Q: What does LDA give for KBiSTe (space group #8)?
A: The volume is 30.6 Å³/atom.

Task: estimate the CHGNet 0.3.0+D3(BJ) (machine-learned potential) result for Sr2Ca2SiGe (space group Imma) (-3% biaxial strain in the (001) plane) (remark: doubtful: it relaxed to a cell whose proportions differ from the given one's by over 8%).
Answer: volume 29.4 Å³/atom

Q: What does r²SCAN-L give for intermetallic HfCuSn (space group #194)?
A: The volume is 18.3 Å³/atom.

Q: What does PBEsol give for intermetallic MgLuCu2 (space group #225)?
A: The volume is 16.8 Å³/atom.

Q: What does MACE-MPA-0 (machine-learned potential) give for Mn2Fe3Ni2 (space group I4mm) (-3% biaxial strain in the (110) plane)?
A: The volume is 10.9 Å³/atom.

Q: What does PBEsol give for Fe3Ir5 (space group P2/m)?
A: The volume is 12.9 Å³/atom.

Task: estimate the r2SCAN result for Ga2AlAs2Bi (space group #156).
Answer: volume 25.7 Å³/atom

Task: estimate the PBEsol result for CaNaAuGeS4 (space group #5) (under biaxial strain of -3% in the (010) plane).
Answer: volume 22.1 Å³/atom

As measured, InBr (Cmcm) has a volume of 32.67 Å³/atom (diffraction).
Task: estimate the MS0 result for InBr (space group Pm-3m).
Answer: volume 31.7 Å³/atom

Q: What does PET-MAD-S 1.6+D3(BJ) (machine-learned potential) give for Ga4Al4TeSe7 (space group #156)?
A: The volume is 25.2 Å³/atom.

Q: What does r2SCAN give for LaLuAl2O6 (space group P-3m1) (at 5 GPa)?
A: The volume is 12.0 Å³/atom.

Task: estimate the PET-OMAD-S+D3(BJ) (machine-learned potential) result for Ag2GeSTe2 (space group Cmc21) (-1.6% uniaxial strain along [100]).
Answer: volume 25.5 Å³/atom